Computed values

Mg₂ZnSTe₂ [P3m1, #156]
functional: DFT (PBE)
ΔE_f: -0.75 eV per atom

FeCo [R-3m, #166]
functional: revTPSS
remark: doubtful: it includes the strain energy of another functional's geometry
ΔE_f: 0.07 eV per atom

Ga₂AlAs₃ [I-4m2, #119]
functional: DFT-LDA
computed band gap: 0.87 eV

Au₅Zn [R32, #155]
functional: DFT (PBE)
volume: 17.6 Å³ per atom

Hf₃SnO₈ [Pmmm, #47]
functional: WC
remark: doubtful: it includes the strain energy of another functional's geometry
ΔE_f: -2.98 eV per atom

Sr₂HfNbO₆ [P4/mmm, #123], at 9 GPa
functional: r2SCAN+D3(BJ)-ATM
volume: 12.9 Å³ per atom

In₂Sc₃Al₃N₈ [Cm, #8]
functional: SevenNet-0 (machine-learned potential)
lowest optical phonon frequency at Γ (imaginary shown as negative): 83.84 1/cm

Cs₂GeI₆ [Fm-3m, #225], -3.6% uniaxial strain along [110], other dimensions held
functional: DFT (PBEsol)
remark: without LO-TO splitting
maximum zone-center phonon frequency (no LO-TO splitting): 167 1/cm

orthorhombic CuSe, +1.6% biaxial strain in the (001) plane
functional: DFT (PBEsol)
density of states within about 0.4 eV of the Fermi energy: 0.391 states/eV per atom
strain energy: 5.113 meV/atom

rhombohedral Bi2Se3 [R-3m], +2% biaxial strain in the (0001) plane
functional: GFN1-xTB (tight binding)
strain energy: 4.718 meV/atom
average in-plane stress (tensile positive): 1.426 GPa

trigonal Te [P3121]
functional: PBE+D3
remark: doubtful: the gap is so narrow that the bands may be crossed or inverted
computed minimum vertical band gap: 0.145 eV
observed: band gap = 0.33 eV

TaSi₄C₅ [P3m1, #156], -0.75% biaxial strain in the (0001) plane
functional: DFT (PBEsol)
computed band gap: 0.00 eV

wurtzite InP [P6₃mc, #186], at 1.5 GPa
functional: PET-MAD-S 1.6 (machine-learned potential)
remark: without LO-TO splitting
maximum zone-center phonon frequency (no LO-TO splitting): 332 1/cm
observed: InP (zinc blende (B3), F-43m) at ambient pressure: highest zone-centre phonon = 306.9 cm⁻¹ (confocal micro-Raman)

AlN
functional: PET-OMAD-S (machine-learned potential)
volume: 10.5 Å³ per atom
observed: volume = 10.43 Å³/atom (diffraction)

TaRuCN [R3m, #160]
functional: DFT (PBEsol)
remark: doubtful: the gap is so narrow that the bands may be inverted
directionally averaged hole effective mass (harmonic mean): 0.074 m_e

RuCo [Cmmm]
functional: DFT (PBE)
volume: 12.9 Å³ per atom

GaCoO3 [Pm-3m]
functional: DFT (PBEsol)
magnetic moment: 0.27 μB per atom

Mn₃SnO [P-4m2, #115]
functional: DFT (PBE)
magnetic moment: 0.00 μB per atom

GeSi3O8 [C2], -2.4% uniaxial strain along [010]
functional: rigid-ion Morse (force field)
strain energy: 1.025 meV/atom
σ (uniaxial, tension positive): -0.971 GPa

ordered Hf₀.₅Zr₀.₅Si [Pmc2₁, #26]
functional: DFT (PBE)
lattice parameter along the a axis: 3.796 Å
b-axis lattice constant: 5.284 Å
unit-cell parameter c: 6.958 Å
theoretical density: 7.754 g/cm3
nearest-neighbor distance averaged over all atoms: 2.600 Å

GeSi3 [Pmn21]
functional: HSE06@PBE
computed minimum vertical band gap: 1.190 eV

BaS [P6₃/mmc, #194], started as wurtzite
functional: hybrid DFT (HSE06)
computed band gap: 3.39 eV
observed: BaS (Fm-3m): band gap = 4.0 eV

ordered Mg₀.₅Hg₀.₅Se₅ [C2/m, #12]
functional: DFT (PBE)
volume: 26.7 Å³ per atom

RbK₂GdS₃ [P2₁3, #198]
functional: PBE+U
volume: 30.1 Å³ per atom

Cd₂MnO₄ [Fmmm, #69]
functional: DFT (PBE)
remark: doubtful: it includes the strain energy of another functional's geometry
ΔE_f: -1.19 eV per atom

Ba2SrZr2SnO9 [P3m1]
functional: DFT (PBE)
computed band gap: 3.88 eV

ordered Sn₀.₇₅Ge₀.₂₅O₂ [Cmmm, #65], +2% uniaxial strain along [010], other dimensions held
functional: DFT (PBEsol)
directionally averaged hole effective mass (harmonic mean): 1.443 m_e
strain energy: 5.091 meV/atom
σ (uniaxial, tension positive): 7.403 GPa

zinc-blende GaSb [F-43m]
functional: DFT-LDA
remark: doubtful: the gap is so narrow that the bands may be crossed or inverted
computed band gap: 0.13 eV
observed: band gap = 0.7 eV (sphalerite)

Ni₃Pd [Fm-3m, #225], at 4 GPa
functional: DFT (PBE)
volume: 12.0 Å³ per atom

ordered Sn₃Sb₀.₅As₁.₅ [R-3m, #166]
functional: PET-OMat-S (machine-learned potential)
volume: 32.7 Å³ per atom

Zn₂AsBr [P3m1, #156], -3% biaxial strain in the (11-20) plane
functional: DFT-LDA
lattice parameter along the a axis: 3.991 Å
unit-cell parameter c: 6.464 Å
theoretical density: 5.176 g/cm3
nearest-neighbor distance averaged over all atoms: 2.379 Å
minimum first-shell distance around Br: 2.556 Å
maximum first-shell bond length around bromine: 2.821 Å

ordered PbGe₀.₂₅Sn₀.₇₅ [P2, #3]
functional: PET-OMat-S (machine-learned potential)
ΔE_f: 0.19 eV per atom